First-principles data

HSEsol predicts that ordered Cs$_{0.5}$Rb$_{0.5}$K$_{0.75}$Na$_{0.25}$S (space group Fmm2, no. 42) has a theoretical bandgap energy of 3.09 eV.

PBEsol+U+SOC gives GdRbS$_2$ (space group R$\bar{3}$m, no. 166) a theoretical bandgap energy of 1.90 eV. Measurements on GdRbS2 (R-3m) find a band gap of 3.86 eV (doped, band edge in photoluminescence excitation).

DFT-LDA predicts that Sc3GaN4 (space group I4/mmm) has a theoretical bandgap energy of 0.44 eV.

HISS predicts that HfPtS$_2$Se$_2$ (space group C2/m, no. 12) has a theoretical bandgap energy of 1.01 eV.

DFT (PBEsol) predicts that MnCu$_4$In (space group F$\bar{4}$3m, no. 216) (+3% uniaxial strain along [110]) has a theoretical bandgap energy of 0.00 eV.

HSE06 hybrid DFT predicts that ordered Cd$_{0.4}$Zn$_{0.6}$S$_{0.4}$Se$_{0.6}$ (space group Imm2, no. 44) (-2.25% uniaxial strain along [010]) has a theoretical bandgap energy of 2.05 eV.

r2SCAN meta-GGA gives Ba$_2$SrMg$_2$Sb$_4$ (space group C2/m, no. 12) a theoretical bandgap energy of 0.00 eV.

HSE06 hybrid DFT predicts that AgPbBi (space group C2/m, no. 12) has a theoretical bandgap energy of 0.00 eV.